DFT results

| formula | symmetry | case | method | remark | result | lab value |
|---|---|---|---|---|---|---|
| TiTaNi2Si4 | P2/m | - | DFT (r2SCAN) | doubtful: it includes the strain energy of another functional's geometry | E_f -0.40 eV atom⁻¹ | - |
| beta-tridymite SiO2 | P6_3/mmc | +1.2% strain applied along the [11-20] axis | DFT (r2SCAN) | - | elastic strain energy 1.115 meV/atom; σ_uniaxial (tensile > 0) 1.926 GPa | - |
| CsCl-type HfRu | - | - | DFT (PBEsol) | - | volume per atom 16.4 Å^3/atom | volume = 16.77 Å³/atom (diffraction) |
| Nb2SSe2Te | P3m1 | ε_biax = +1% in the (0001) plane, all other strains zero | PBE+D3(BJ) | - | density of electronic states g(E) within roughly 0.2 eV on either side of the Fermi level 0.968 states/eV per atom; elastic strain energy 2.028 meV/atom; ⟨σ∥⟩ (tension positive) 1.776 GPa | - |
| Zr4CN3 | Cmmm | - | DFT (PBE) | - | E_f -1.63 eV atom⁻¹ | - |
| CaH2 | Fm-3m | - | DFT (PBEsol) | - | D_calc 1.808 g/cc; average distance from each atom to its closest neighbor 2.324 Å; cell length a 5.368 Å; smallest separation between any calcium atom and another atom 2.324 Å | CaH2 (distorted PbCl2 type, Pnma): density = 1.9 g/cm³ |
| MoRuSi | F-43m | - | PET-OMat-S (machine-learned potential) | - | volume per atom 16.3 Å^3/atom | - |
| WMoSe3Te | P3m1 | -3.6% biaxial strain in the (0001) plane, other dimensions held | PBE+D3(BJ) | - | computed band gap 0.45 eV | - |
| Li2NbOsS6 | R-3 | P = 8 GPa | DFT (PBE) | - | density of electronic states g(E) within roughly 0.2 eV on either side of the Fermi level 0.643 states/eV per atom | - |
| 19H-SiC | - | - | DFT (PBE) | doubtful: it includes the strain energy of another functional's geometry | E_f -0.27 eV atom⁻¹ | SiC (phase not stated): formation enthalpy = -65.3 kJ/mol (298 K) |
| In4AsPSb2 | Pm | - | PBE+D3 | - | computed band gap 0.00 eV | - |
| TiPdGe | P4/nmm | - | DFT (LDA) | - | density of electronic states g(E) within roughly 0.2 eV on either side of the Fermi level 0.822 states/eV per atom | - |
| Ge3Sb2S3Te3 | Cm | +1.5% biaxial strain in the (100) plane | DFT (PBEsol) | - | computed band gap 0.16 eV | - |
| CaZn3O4 | Amm2 | - | DFT (r2SCAN) | - | D_calc 4.547 g/cc; average distance from each atom to its closest neighbor 1.985 Å; cell length a 3.382 Å; unit-cell parameter b 7.854 Å; lattice constant c 8.256 Å; ⟨dNN⟩ (Ca site, 4-fold coordination) 2.196 Å | - |
| SrSnO3 | Pm-3m | same cell size and shape as SrTiO3 | WC | - | shear modulus (VRH average) 128.2 GPa; VRH-averaged elastic modulus E 332.8 GPa; stiffness matrix element C11 528.5 GPa; stiffness matrix element C12 148.1 GPa; stiffness matrix element C44 97.90 GPa | - |
| LaOH | Fddd | - | DFT (PBE) | - | hole effective mass (harmonic mean over directions) 1.183 m_e | - |